DFT results

Formula	Space group	Theory	Volume [Å³/atom]	experiment
Tl2Ni3F8	C2/m, #12	r2SCAN+U	16.0	-
La6SbP3S2	C2/m, #12	r2SCAN+rVV10	28.0	-
Y6PS5	C2/m, #12	r²SCAN	21.4	-
Hf3Zr3VBi2	P-62m	r²SCAN	22.4	-
C18H22Cl4N10O3Re2	C2/m, #12	r2SCAN+rVV10	11.4	-
TiRh8	I4/mmm, #139	r²SCAN	13.9	-
Sr11Ru4O24	I41/a, #88	r²SCAN	13.9	-
La2ScRh3Sb4	P-4m2, #115	r²SCAN	23.0	-
CrHP2O7·7H2O	P-1, #2	r2SCAN+U+rVV10	8.5	volume 8.91 Å³/atom (diffraction)
TaVIr2Ge2	Pm, #6	r²SCAN	17.1	-
FrAuBr3	I4/mmm, #139	r2SCAN+rVV10	33.8	-
K2HfCl6	P21/c, #14	r2SCAN+rVV10	27.3	-